Computed values

| compound | space group | system | functional | remark | highest zone-center phonon [cm-1] | measured |
|---|---|---|---|---|---|---|
| W₂V₂Ge₃Si₅ | Pm | - | PET-MAD-S 1.6 (machine-learned potential) | without LO-TO splitting | 405 | - |
| Fe₂PtPd | P4/mmm | - | EAM (force field) | without LO-TO splitting | 240 | - |
| iron orthotantalate (FeTaO₄) | P2₁/c | - | PET-OMat-S (machine-learned potential) | without LO-TO splitting | 834 | - |
| AgBGe | P6₃/mmc | - | DFT (LDA) | without LO-TO splitting | 696 | - |
| MgGa2GeN4 | Pmm2 | -1% biaxial strain in the (001) plane | DFT-PBEsol | without LO-TO splitting | 761 | - |
| Ge₂SSe | R3m | - | MACE-MPA-0 (machine-learned potential) | without LO-TO splitting | 234 | - |
| Al₄Te₂SeS | P3m1 | +3% biaxial strain parallel to (0001), zero out-of-plane strain | PBE+D3(BJ) | without LO-TO splitting | 437 | - |
| ZrPtS₄ | - | sheet | SevenNet-0 (machine-learned potential) | without LO-TO splitting | 317 | - |
| Sr₂PtSeO₆ | C2/m | - | DFT-PBEsol | without LO-TO splitting | 652 | - |
| ThCu₂Ge₂ | P4/nmm | - | PET-MAD-S 1.6 (machine-learned potential) | without LO-TO splitting | 253 | - |
| MoSeTe | P63mc | - | DFT (LDA) | without LO-TO splitting | 322 | - |
| ScAl₄BN₆ | P3m1 | - | SevenNet-0 (machine-learned potential) | without LO-TO splitting | 1244 | - |
| TiWO₅ | I4mm | - | CHGNet 0.3.0 (machine-learned potential) | without LO-TO splitting | 1005 | - |
| Zr₂Rh₄AlSb | R3̄m | - | MACE-MPA-0 (machine-learned potential) | without LO-TO splitting | 338 | - |
| Na₂MgCd | P6₃/mmc | [11̄00] axis strained uniaxially by +1.5% | MACE-MPA-0 (machine-learned potential) | without LO-TO splitting | 186 | - |
| VC | P-6m2 | +2% biaxial strain in the (0001) plane | DFT-r2SCAN | without LO-TO splitting | 501 | - |
| Sr2Ge2As3Cl3 | Cm | - | MACE-MPA-0 (machine-learned potential) | doubtful: it relaxed to a cell whose proportions differ from the given one's by over 8%; without LO-TO splitting | 232 | - |
| WMoSe₂Te₂ | P6̄m2 | (0001) biaxial strain, ε = -0.75% | PBE+D3(BJ) | without LO-TO splitting | 339 | - |
| WZ aluminium arsenide | - | (101̄0) biaxial strain, ε = +2.4% | DFT-PBEsol | without LO-TO splitting | 346 | unstrained AlAs (zinc blende, F-43m): highest zone-centre phonon 363 cm⁻¹ (Raman) |
| PdNi | Pm3̄m | - | MEAM (force field) | without LO-TO splitting | 274 | - |
| RuSi | P213 | on the lattice of CoSi | DFT-PBE | without LO-TO splitting | 559 | - |
| HfSSe | P3m1 | [112̄0] axis strained uniaxially by +2% | rVV10 | without LO-TO splitting | 286 | - |
| TiTaC₂ | P4/mmm | [100] axis strained uniaxially by +1% | DFT-PBEsol | without LO-TO splitting | 642 | - |
| 1T-SnSe2 | P-3m1 | at 1 GPa | DFT (LDA) | without LO-TO splitting | 245 | - |